At the DFT-r2SCAN level, NaMn₇O₁₂ (Im-3) shows a net spin moment of 1.30 μB per atom. Measurements on ZrN (Fm-3m) find a formation enthalpy of -368.2 kJ/mol (cubic, 298 K). According to DFT-r2SCAN, B1 zirconium nitride has a ΔEf of -1.94 eV/atom. According to DFT-HSE06, Cu₃ScO₆ (Cmmm) has a net spin moment of 0.00 μB per atom. When Ti2Ni (Fd-3m) is measured, the volume is 14.94 Å³/atom (diffraction). According to DFT-r2SCAN, Ti2Ni (I4/mmm) has a volume per atom of 14.4 Å³ per atom. As measured, Ta2Si (I4/mcm) has a band gap of 0 eV (metallic, no gap). At the DFT-r2SCAN level, Ta₂Si (ditantalum silicide) (I4/mcm) shows a computed E_gap of 0.00 eV. At the DFT-r2SCAN level, Ag₂HgGeTeSe₃ (Cm) shows a ΔEf of -0.21 eV/atom. At the DFT-HSE06 level, GeSi₇ (P-43m) shows a ΔEf of 0.01 eV/atom. At the r2SCAN+rVV10 level, the LaP₃O₉·3H₂O(20-21) surface (P-6) shows an E_surf of 0.58 J/m^2.